DFT results

formula & symmetry & theory & remark & result & measured \\
\hline
RbZn$_{4}$As$_{3}$ & P4/mmm & PET-OMAD-S (machine-learned potential) & - & VRH shear modulus G 17.68 GPa; Young's modulus (Voigt–Reuss–Hill average) 45.66 GPa; single-crystal elastic constant C11 86.48 GPa; single-crystal elastic constant C12 17.56 GPa; single-crystal elastic constant C13 20.38 GPa; single-crystal elastic constant C33 48.58 GPa & - \\
Ba$_{2}$TiPbO$_{6}$ & Amm2 & SevenNet-l3i5 (machine-learned potential) & - & VRH shear modulus G 57.53 GPa; Young's modulus (Voigt–Reuss–Hill average) 142.3 GPa; Poisson's ratio (Voigt–Reuss–Hill average) 0.237; longitudinal wave speed c$_{L}$ in a polycrystal 4.952 km/s; transverse acoustic velocity v$_{T}$ in polycrystalline form 2.907 km/s; θ$_{D}$ from the mean sound velocity 386.8 K & - \\
Na4MgAu & I422 & MACE-MPA-0 (machine-learned potential) & - & VRH shear modulus G 7.06 GPa; Young's modulus (Voigt–Reuss–Hill average) 18.46 GPa; single-crystal elastic constant C11 19.89 GPa; single-crystal elastic constant C12 13.96 GPa; single-crystal elastic constant C13 10.10 GPa; single-crystal elastic constant C33 39.10 GPa & - \\
Mg3Sn & Pm-3m & PET-OMAD-S (machine-learned potential) & - & VRH shear modulus G 26.15 GPa; Young's modulus (Voigt–Reuss–Hill average) 66.99 GPa; single-crystal elastic constant C11 75.77 GPa; single-crystal elastic constant C12 38.52 GPa; single-crystal elastic constant C44 32.83 GPa; Poisson's ratio (Voigt–Reuss–Hill average) 0.281 & - \\
Zr3Sc & Pm-3m & MACE-MPA-0 (machine-learned potential) & - & VRH shear modulus G 31.86 GPa; Young's modulus (Voigt–Reuss–Hill average) 83.30 GPa; single-crystal elastic constant C11 91.35 GPa; single-crystal elastic constant C12 62.30 GPa; single-crystal elastic constant C44 53.52 GPa; Poisson's ratio (Voigt–Reuss–Hill average) 0.307 & - \\
BaSnTi$_{2}$O$_{6}$ & P4/mmm & DFT-PBEsol & - & VRH shear modulus G 97.15 GPa; Young's modulus (Voigt–Reuss–Hill average) 248.0 GPa; single-crystal elastic constant C11 312.4 GPa; single-crystal elastic constant C12 123.8 GPa; single-crystal elastic constant C13 117.2 GPa & - \\
PbMgSSe & Pmm2 & PET-OMAD-S (machine-learned potential) & - & VRH shear modulus G 22.41 GPa; Young's modulus (Voigt–Reuss–Hill average) 55.74 GPa; Poisson's ratio (Voigt–Reuss–Hill average) 0.244; longitudinal wave speed c$_{L}$ in a polycrystal 3.411 km/s; transverse acoustic velocity v$_{T}$ in polycrystalline form 1.986 km/s; θ$_{D}$ from the mean sound velocity 224.2 K & - \\
olivine lithium iron arsenate & - & PET-OMat-S (machine-learned potential) & not the ground state & VRH shear modulus G 38.07 GPa; Young's modulus (Voigt–Reuss–Hill average) 98.29 GPa; Poisson's ratio (Voigt–Reuss–Hill average) 0.291; longitudinal wave speed c$_{L}$ in a polycrystal 5.608 km/s; transverse acoustic velocity v$_{T}$ in polycrystalline form 3.046 km/s; θ$_{D}$ from the mean sound velocity 446.2 K & - \\
wurtzite aluminum antimonide & P6$_{3}$mc & PW91 & - & VRH shear modulus G 28.65 GPa; Young's modulus (Voigt–Reuss–Hill average) 72.04 GPa; single-crystal elastic constant C11 91.12 GPa; single-crystal elastic constant C12 32.36 GPa; single-crystal elastic constant C13 22.86 GPa & AlSb (F-43m): Young's modulus 83 GPa (polycrystal, 298 K); AlSb (zincblende, F-43m): shear modulus 31.1 GPa (isotropic polycrystal average) \\
CdBeSSe & R3m & PET-OMat-S (machine-learned potential) & - & VRH shear modulus G 25.14 GPa; Young's modulus (Voigt–Reuss–Hill average) 65.75 GPa; single-crystal elastic constant C11 78.11 GPa; single-crystal elastic constant C12 40.02 GPa; single-crystal elastic constant C13 36.59 GPa; single-crystal elastic constant C33 145.3 GPa & - \\
fcc titanium & - & PET-OMat-S (machine-learned potential) & - & VRH shear modulus G 35.24 GPa; Young's modulus (Voigt–Reuss–Hill average) 93.11 GPa; frequency of the highest optical mode at Γ in the computed cell 190.2 1/cm; Poisson's ratio (Voigt–Reuss–Hill average) 0.321; longitudinal wave speed c$_{L}$ in a polycrystal 5.384 km/s; transverse acoustic velocity v$_{T}$ in polycrystalline form 2.764 km/s & Ti (P63/mmc): shear modulus 45 GPa (polycrystal, 298 K, commercial purity, grade 1, typical, torsion), Young's modulus 115.7 GPa (293 K), longitudinal speed of sound 6.16 km/s (polycrystal), transverse speed of sound 3182 m/s (293 K); Ti (hcp, P63/mmc): Poisson's ratio 0.34 \\
ZnBi$_{2}$PbO$_{6}$ & R3 & MACE-MPA-0 (machine-learned potential) & - & VRH shear modulus G 20.93 GPa; Young's modulus (Voigt–Reuss–Hill average) 57.68 GPa; single-crystal elastic constant C11 153.8 GPa; single-crystal elastic constant C12 103.0 GPa; single-crystal elastic constant C13 39.79 GPa; single-crystal elastic constant C33 91.56 GPa & - \\
Sc$_{2}$SbFeO$_{6}$ & Cm & PET-OMat-S (machine-learned potential) & - & VRH shear modulus G 24.78 GPa; Young's modulus (Voigt–Reuss–Hill average) 64.56 GPa; Poisson's ratio (Voigt–Reuss–Hill average) 0.302; longitudinal wave speed c$_{L}$ in a polycrystal 4.906 km/s; transverse acoustic velocity v$_{T}$ in polycrystalline form 2.611 km/s; θ$_{D}$ from the mean sound velocity 340.4 K & - \\
tin carbide (SnC) & P6$_{3}$/mmc & DFT-PBEsol & - & VRH shear modulus G 73.57 GPa; Young's modulus (Voigt–Reuss–Hill average) 184.3 GPa; single-crystal elastic constant C11 272.9 GPa; single-crystal elastic constant C12 116.7 GPa; single-crystal elastic constant C13 71.61 GPa; single-crystal elastic constant C33 137.6 GPa & - \\
SrPbTi$_{2}$O$_{6}$ & P4mm & SevenNet-l3i5+D3(BJ) (machine-learned potential) & doubtful: the cell is unstable against strain in DFT & VRH shear modulus G 50.23 GPa; Young's modulus (Voigt–Reuss–Hill average) 132.6 GPa; single-crystal elastic constant C11 286.0 GPa; single-crystal elastic constant C12 96.69 GPa; single-crystal elastic constant C13 79.46 GPa; single-crystal elastic constant C33 123.5 GPa & - \\
BiLiOS & P4/nmm & PBE+D3(BJ) & - & VRH shear modulus G 40.97 GPa; Young's modulus (Voigt–Reuss–Hill average) 103.7 GPa; single-crystal elastic constant C11 150.0 GPa; single-crystal elastic constant C12 62.80 GPa; single-crystal elastic constant C13 44.57 GPa & - \\